Simulation summary

Q: What does PET-OMat-S (machine-learned potential) give for Ba2ZnSbBi [Cmc21]?
A: The volume is 38 Å3/atom.

Q: What does SevenNet-0 (machine-learned potential) give for Y3Pt2Hg3 [P-62m]?
A: The stiffness matrix element C44 is 23.24 GPa, the Poisson's ratio (Voigt–Reuss–Hill average) is 0.379, the longitudinal acoustic velocity (polycrystalline average) is 3.077 km/s, the aggregate shear-wave velocity VS is 1.360 km/s and the elastic-constant Debye temperature TD is 159.5 K.

Q: What does PET-OMat-S (machine-learned potential) give for Y3As4 [I-43d] (remark: without LO-TO splitting)?
A: The ω_max(Γ) is 190 cm⁻¹.

Task: estimate the rMS-RPBEl result for ScCu2Al3 [P6/mmm].
Answer: electronic density of states near the Fermi level (within about 0.2 eV) 0.276 states/eV per atom

Task: estimate the DFT-LDA result for a sheet of SnS2 (+2.4% biaxial strain in its plane).
Answer: electron affinity χ 5.5 eV

Task: estimate the HSE result for Ca2Au3As4 [P4mm].
Answer: theoretical Eg 0.0 eV

Q: What does PET-OMat-S (machine-learned potential) give for Cu2HgSnSeTe3 [Ama2]?
A: The volume is 30 Å3/atom.

Q: What does HISS give for ordered La4PtSeTe0.5S1.5 [C2/m] (-1.5% biaxial strain in the (100) plane)?
A: The electronic density of states near the Fermi level (within about 0.4 eV) is 0.455 states/eV per atom, the E_strain is 7.252 meV per atom and the avg. in-plane stress (+ = tension) is -2.945 GPa.

Task: estimate the r²SCAN result for Ni2AuAgPb4 [P2/m] (on the lattice of Ni2AuAgSn4).
Answer: mean nearest-neighbour (NN) spacing 2.648 Å and average Pb-site bond length (6 nearest neighbors) 2.731 Å

Q: What does r²SCAN give for Pt4Ni [I4/mmm]?
A: The volume is 14 Å3/atom.

Q: What does GGA-PBEsol give for C [P43212]?
A: The elastic-constant Debye temperature TD is 2165 K.
Measurements on C (diamond, Fd-3m) find a Debye temperature of 2200 K (single crystal, calorimetric).

Task: estimate the DFT-LDA result for ReMo3S7Se [P3m1].
Answer: total magnetic moment per atom 0.0 μB/atom

Task: estimate the DD-r²SCANH result for MgLa2HfO6 [R3] (on the lattice of MgY2HfO6).
Answer: theoretical Eg 7.1 eV

Task: estimate the optPBE-vdW result for Co5CuP [P4/mmm].
Answer: total magnetic moment per atom 0.9 μB/atom

Q: What does PET-MAD-S 1.6 (machine-learned potential) give for Ga2InP2As [Pmm2]?
A: The enthalpy of formation is -0.4 eV per atom.

Q: What does BEEF-vdW give for TaPt2S4Te2 [C2/m] (+3% biaxial strain in the (001) plane)?
A: The electronic density of states near the Fermi level (within about 0.2 eV) is 0.555 states/eV per atom.

Task: estimate the r²SCAN+D3(BJ) result for ordered Zr0.2Ti0.8S2 [P-3m1].
Answer: theoretical lowest direct band-gap energy E_dir 0.628 eV

Q: What does r²SCAN give for YGa3Al2N6 [C222] (remark: doubtful)?
A: The hole effective mass (harmonic mean over directions) is 2.106 mₑ.

Q: What does DFT-LDA give for ScPt5As [P4/mmm]?
A: The theoretical Eg is 0.0 eV.

Task: estimate the r²SCAN result for Ti3GaC [Pm-3m].
Answer: electronic density of states near the Fermi level (within about 0.2 eV) 0.574 states/eV per atom

Task: estimate the GGA-PBEsol result for Sr2IrCoSi2 [P-4m2].
Answer: unit-cell edge length a 3.976 Å, cell length c 8.634 Å, crystallographic density Dx 5.870 g/cm^3 and mean nearest-neighbour (NN) spacing 2.608 Å

Q: What does DFT-LDA give for Nb2CoSb [P21/m] (remark: doubtful: it includes the strain energy of another functional's geometry)?
A: The enthalpy of formation is -0.1 eV per atom.

Task: estimate the r²SCAN result for CoNiCu3 [Imm2].
Answer: volume 11 Å3/atom

Q: What does PET-OMAD-S (machine-learned potential) give for BaBiO3 [Pm-3m] (at 2 GPa)?
A: The volume is 16 Å3/atom.
In experiments on BaBiO3 (C2/m) at ambient pressure, the volume is 16.42 Å³/atom (diffraction).

Q: What does MACE-MPA-0 (machine-learned potential) give for Cd3Hg2ZnS6 [P3m1]?
A: The volume is 26 Å3/atom.

Task: estimate the GGA-PBEsol result for ZrPdSn [Pnma].
Answer: electronic density of states near the Fermi level (within about 0.4 eV) 0.675 states/eV per atom

Task: estimate the PET-OMat-S (machine-learned potential) result for Hf3PdCoPtAl3 [P-6].
Answer: compression modulus 141 GPa

Q: What does HSE give for Li2SnF6 [P321] (-1% biaxial strain in the (10-10) plane) (remark: doubtful: the cell isn't fully relaxed)?
A: The theoretical lowest direct band-gap energy E_dir is 8.036 eV, the hole effective mass (harmonic mean over directions) is 9.227 mₑ, the E_strain is 0.489 meV per atom and the avg. in-plane stress (+ = tension) is -0.668 GPa.

Task: estimate the BLYP result for Mg2Ni2Si3 [C2/m].
Answer: electronic density of states near the Fermi level (within about 0.2 eV) 0.293 states/eV per atom

Q: What does M11 give for ScAgSn2Se4 [P1]?
A: The theoretical Eg is 5.1 eV.

Q: What does LAK give for Sc3Sb2Te [C2/m] (Immm order)?
A: The electronic density of states near the Fermi level (within about 0.4 eV) is 0.429 states/eV per atom.

Q: What does HSE give for HfTa2W8 [C2/m] (+1.5% uniaxial strain along [001], other dimensions held)?
A: The theoretical Eg is 0.0 eV.